DFT results

When Fe<sub>2</sub>Co<sub>4</sub>AlGe (#166) is calculated with r2SCAN, the net magnetic moment μ is 1.38 Bohr magnetons per atom. We ran r2SCAN+U+rVV10 on MnNbP<sub>2</sub>O<sub>6</sub> (#2) (remark: the magnetic order is undecided) and found that its maximum local magnetic moment is 4.23 μ_B, its saturation magnetisation μ_0M_s is 0.00 T, its absolute spin polarisation at the Fermi level is 0.00 % and its magnetic energy difference ΔE = E<sub>other</sub> − E<sub>FM</sub> (lowest-energy other order) is -2 meV per magnetic atom. We ran r2SCAN on a cesium platinide(0001) slab (#164) and found that its specific surface energy is 0.03 J m-2. When SrYPd<sub>2</sub>Bi<sub>3</sub> (#25) is calculated with r2SCAN, the calculated density is 8.70 g/cm³, the energy relative to competing phases is 63 meV atom⁻¹, the atomisation energy per atom is 3.76 eV per atom and the DOS at E<sub>F</sub> is 0.41 per eV per atom. When Ti<sub>2</sub>TaC<sub>2</sub> (#164) is calculated with PBEsol, the formation enthalpy is -0.77 eV per atom. We ran r2SCAN+rVV10 on ordered YSb<sub>0.75</sub>As<sub>0.25</sub> (#221) and found that its bulk modulus K is 69 GPa. When CsAuI4O12 (P-1) is calculated with r2SCANh, the computed direct gap E<sub>g</sub>^dir is 3.26 eV, the bandgap calculated with spin–orbit coupling (SOC) is 3.23 eV, the calculated density is 5.52 g/cm³ and the energy relative to competing phases is -18 meV atom⁻¹. Experiment gives CsAuI4O12 (C2) a band gap of 2.6 eV. We ran r2SCAN on La<sub>3</sub>MoO<sub>6</sub> (#11) and found that its volume is 17.0 A^3/atom. When Mo(N3)2 (P-3m1) (double counting: following, bands: r2scan, kelvin: 600) is calculated with r2SCAN+DMFT at 600 K, the DMFT magnetic-ion character of the band-edge states (lesser of the two edge values, 0 if there is no gap or a broad band defines it) is 0.00 %. We ran r2SCAN+U on Na<sub>6</sub>Mn<sub>2</sub>AlO<sub>3</sub>F<sub>7</sub> (#156) and found that its maximum local magnetic moment is 4.00 μ_B, its saturation magnetisation μ_0M_s is 0.00 T and its magnetic energy difference ΔE = E<sub>other</sub> − E<sub>FM</sub> (lowest-energy other order) is -104 meV per magnetic atom. We ran HSE06 on CaYPTe (R3m) and found that its computed direct gap E<sub>g</sub>^dir is 2.20 eV and its bandgap calculated with spin–orbit coupling (SOC) is 0.80 eV. When VWSi<sub>2</sub> (#71) is calculated with r2SCAN, the volume is 13.6 A^3/atom.